Computed values

r²SCAN+SOC predicts that rhombohedral Nb3WC4(11-20) surface in R-3m (7.8 Å film) (remark: doubtful: it includes the strain energy of another functional's geometry) has a surface energy of 3.0 J/m2.
rev-vdW-DF2 gives a (010)-oriented slab of Al2Cu (about 8 Å thick ({110} on the underlying cubic axes), with Co for the outermost Cu) a work function of 4.3 eV.
HSE06 hybrid DFT gives a neutral Ru monovacancy in tetragonal SrLaRu2Ge2 in P4mm (24-atom cell, from the pure elements) (remark: doubtful: it includes the strain energy of another functional's geometry) a formation energy of 1.7 eV.
DFT (PBEsol) predicts that Nb2WSi2 in P4/mbm has a volume of 15 Å³/atom.
DFT (PBEsol) predicts that a neutral In-on-Al antisite (next to 4 P) in In5Al2P4Sb3 in Cm (42-atom cell, from the pure elements) has a formation energy of 0.3 eV.
DFT (PBEsol) predicts that the (110) surface of NiTaO4 in I41md (9.3 Å film) has a largest spin moment on one atom of 0.802 μB.
DFT (PBEsol) predicts that In4AlP2As3 in Cm has a mean electron effective mass of 0.03 m_e.
rSCAN gives monoclinic Rb2Li2Zn2TeS3 in C2 (remark: doubtful: it includes the strain energy of another functional's geometry) a formation energy of -1.2 eV/atom.
GAM gives tetragonal AuAg8(100) surface in I4/mmm (4.3 Å film) a work function of 4.0 eV.
rMS-RPBEl gives a two-dimensional (2D) nanosheet of orthorhombic ZrSnS3Se in Pmn21 (2 layers) (remark: doubtful) an ionization energy of 6.3 eV.
DFT-LDA gives tetragonal Hf2Ir in I4/mmm a density of states within about 0.2 eV of the Fermi level of 0.626 states/eV per atom and a mean Fermi velocity of 3.994 10⁵ m/s.
MACE-MPA-0 (machine-learned potential) predicts that cubic Ti3AlC in Pm-3m has a shear modulus (Hill average) of 87.16 GPa, a Young's modulus (Hill average) of 220.8 GPa, an elastic constant C11 of 280.7 GPa, an elastic constant C12 of 95.90 GPa, an elastic constant C44 of 83.82 GPa and a Poisson's ratio (Hill average) of 0.266. Experiment gives it a shear modulus of 83.4 GPa (powder), a Young's modulus of 208.9 GPa (powder) and a Poisson's ratio of 0.25 (powder).
HSE06 hybrid DFT gives tetragonal SrRh2SiGe(110) surface in P4/nmm (6.3 Å film) a work function of 3.6 eV.
HSE06 hybrid DFT gives tetragonal Ni3Sb(100) surface in I4/mmm (9.2 Å film) a work function of 4.6 eV.
OFR2 predicts that rhombohedral Hf2CN in R3m has a density of states within about 0.4 eV of the Fermi level of 0.320 states/eV per atom.
BEEF-vdW gives monoclinic Rh3Cu7(110) surface in C2/m (14.1 Å film) a work function of 4.9 eV.
r2SCAN meta-GGA gives Cu incorporated on the Cd sublattice in monoclinic Mg2Cd2Se3Te in C2 (25% Cu) a lattice constant a of 13.60 Å, a lattice constant b of 6.062 Å, a lattice constant c of 6.053 Å, a mean distance from the doped site to its 4 nearest neighbours of 2.484 Å and a change in volume per atom of -3.823 %.
HISS gives a (100)-oriented slab of Ba2SrS3 (about 11 Å thick ({110} on the underlying cubic axes), with Pb for the outermost Ba) a theoretical smallest direct gap of 1.810 eV.
r2SCAN meta-GGA predicts that Cu4In2SnSb in Pm has a formation energy of 0.1 eV/atom.
PET-OMAD-S+D3(BJ) (machine-learned potential) predicts that As incorporated on the Sn sublattice in tetragonal In2SnS in I-42d (1 in 8) has a substitution energy of -0.3 eV.
DFT (PBEsol) predicts that hexagonal ZrCoGa in P-62m has a volume of 15 Å³/atom.
MACE-MPA-0 (machine-learned potential) gives monoclinic FePdPt3 in Cm a volume of 15 Å³/atom.
r2SCAN meta-GGA gives orthorhombic HfNb2Sb in Cmcm a density of states within about 0.2 eV of the Fermi level of 0.616 states/eV per atom.
GFN1-xTB (tight binding) predicts that triclinic NiCu6 in P-1 has a volume of 14 Å³/atom.